Computed values

Task: estimate the HSE06 result for Nb10ReNi (I4/mmm, tetragonal) (remark: without LO-TO splitting).
Answer: highest-frequency Γ mode without LO–TO splitting 251 1/cm

Q: What does rev-vdW-DF2 give for MgLaNi2Zn2 (P-3m1, trigonal)?
A: The average DOS within approximately ±0.2 eV of the Fermi level is 0.497 states/eV per atom.

Task: estimate the r2SCAN result for SrZnGaGe2 (I-4m2, tetragonal).
Answer: bulk modulus 59 GPa

Task: estimate the mBEEF result for BaHgPH (P4/nmm, tetragonal).
Answer: volume 22.8 Å^3/atom

Task: estimate the PBEsol result for CdSn3 (I4/mmm, tetragonal) (remark: doubtful).
Answer: average DOS within approximately ±0.2 eV of the Fermi level 0.537 states/eV per atom and Fermi-surface average of v_F 10.28 10⁵ m/s

Q: What does BEEF-vdW give for AuPS2 (Pm, monoclinic)?
A: The ΔE_f is -0.17 eV atom⁻¹.

Task: estimate the SevenNet-0 (machine-learned potential) result for ZnTa2O6 (P42/mnm).
Answer: elastic stiffness constant C44 69.85 GPa, Poisson's ratio ν_H in the Hill approximation 0.320, longitudinal sound speed in the polycrystalline material 5.871 km/s, v_t (polycrystal) 3.023 km/s and Θ_D (elastic) 442.0 K

Q: What does HSE06 give for Cs4RbCuO2Te (P4/mmm, tetragonal)?
A: The volume is 37.1 Å^3/atom.

Task: estimate the SCAN result for CaNiGeH (P4/nmm) (remark: doubtful: it includes the strain energy of another functional's geometry).
Answer: ΔE_f -0.61 eV atom⁻¹

Task: estimate the Stillinger-Weber (force field) result for ordered HgS0.75Te0.25 (R3m, rhombohedral) (remark: without LO-TO splitting).
Answer: highest-frequency Γ mode without LO–TO splitting 342 1/cm

Task: estimate the r2SCAN result for RbK4CuO2S (P4/mmm) (remark: without LO-TO splitting).
Answer: highest-frequency Γ mode without LO–TO splitting 642 1/cm

Task: estimate the MACE-MPA-0 (machine-learned potential) result for Ti3AuAl2 (P4/mmm, tetragonal).
Answer: Hill-averaged shear modulus G_H 62.68 GPa, Hill-averaged Young's modulus 162.6 GPa, elastic stiffness constant C11 203.1 GPa, elastic stiffness constant C12 74.80 GPa, elastic stiffness constant C13 114.0 GPa and elastic stiffness constant C33 192.6 GPa

Q: What does HSE06 give for Mg3Rh2Cu (P4/mmm, tetragonal)?
A: The lowest optical-branch frequency at the BZ center (negative for an imaginary mode) is 101.6 1/cm.

Task: estimate the r2SCAN0 result for magnesium telluride (MgTe) (R3m, rhombohedral) ((0001)-plane biaxial strain: +0.5%) (remark: doubtful: the k-mesh, or the interpolation on it, may be too coarse).
Answer: calculated direct gap E_g,dir 4.193 eV
When unstrained MgTe (F-43m) is measured, the band gap is 3.6 eV.

Task: estimate the r2SCAN result for Zr2NTe (P6_3/mmc, hexagonal).
Answer: calculated E_gap 0.00 eV

Task: estimate the LDA result for ordered TiS0.5SeTe0.5 (P3m1, trigonal) (remark: doubtful: it includes the strain energy of another functional's geometry).
Answer: ΔE_f -1.11 eV atom⁻¹

Task: estimate the r2SCAN result for NbVS5 (P2_1/m, monoclinic) (remark: doubtful: it includes the strain energy of another functional's geometry).
Answer: E_mix (ref. V2S5 and Nb2S5, both P21/m) 17.34 meV per atom

Q: What does HSE06 give for Hf3SiC (Pm-3m, cubic) (remark: without LO-TO splitting)?
A: The highest-frequency Γ mode without LO–TO splitting is 598 1/cm.

Task: estimate the LDA (VWN) result for Ag3Zn (I4/mmm, tetragonal).
Answer: average DOS within approximately ±0.2 eV of the Fermi level 0.277 states/eV per atom and Fermi-surface average of v_F 13.16 10⁵ m/s

Q: What does HSE06 give for rocksalt indium mononitride (Fm-3m, cubic) (-0.5% uniaxial deformation along [111])?
A: The volume is 12.4 Å^3/atom.
As measured, unstrained InN (P63mc) has a volume of 15.39 Å³/atom (diffraction).

Task: estimate the HSE06 result for Cd3In3P3Se2S (Cm).
Answer: volume 26.7 Å^3/atom

Q: What does PBEsol give for hcp Ru (P63/mmc) (-2% uniaxial strain along [1-100])?
A: The calculated E_gap is 0.00 eV.
When unstrained Ru (hexagonal, P63/mmc) is measured, the band gap is 0 eV (a metal, no gap).

Task: estimate the GW (G0W0@PBEsol) result for Ca6S5Se (C2/m) (-3% uniaxial strain along [100], other dimensions held).
Answer: calculated direct gap E_g,dir 4.416 eV

Q: What does SCAN give for MoSiC2 (P63mc)?
A: The ΔE_f is 0.27 eV atom⁻¹.

Q: What does r2SCAN give for LuInS2 (R3m) (on the lattice of LuInSe2)?
A: The average nearest-neighbour interatomic distance is 2.794 Å and the mean S-site bond distance (CN = 3) is 2.740 Å.

Q: What does HISS give for Ti4ZnInO2 (P-6m2) (+1.2% biaxial strain in the (10-10) plane)?
A: The volume is 13.5 Å^3/atom.

Task: estimate the PBEsol result for CaMn2NAs (Cmcm, orthorhombic) (remark: not the ground state).
Answer: volume 13.3 Å^3/atom

Q: What does r2SCAN give for Ca3CdO4 (Pm-3m, cubic)?
A: The volume is 13.6 Å^3/atom.

Q: What does PBEsol+DMFT give for vanadium diboride (VB2) (R-3m, rhombohedral) (+0.8% uniaxial deformation along [0001])?
A: The calculated E_gap is 0.00 eV.
Experiment gives unstrained VB2 (phase not stated) a band gap of 0 eV (metallic, no gap).

Task: estimate the TASK result for PdAl2F6 (Fm-3m, cubic).
Answer: hole effective mass m_h* harmonically averaged over directions 1.765 m_e

Q: What does HSE12 give for Sn3PtS6Se2 (P3m1, trigonal) (+1.2% uniaxial deformation along [11-20])?
A: The calculated E_gap is 1.12 eV.

Task: estimate the DD-r2SCANH result for Ca3AlO4F (I4/mcm, tetragonal) (fixed Sr3AlO4F cell).
Answer: calculated E_gap 6.68 eV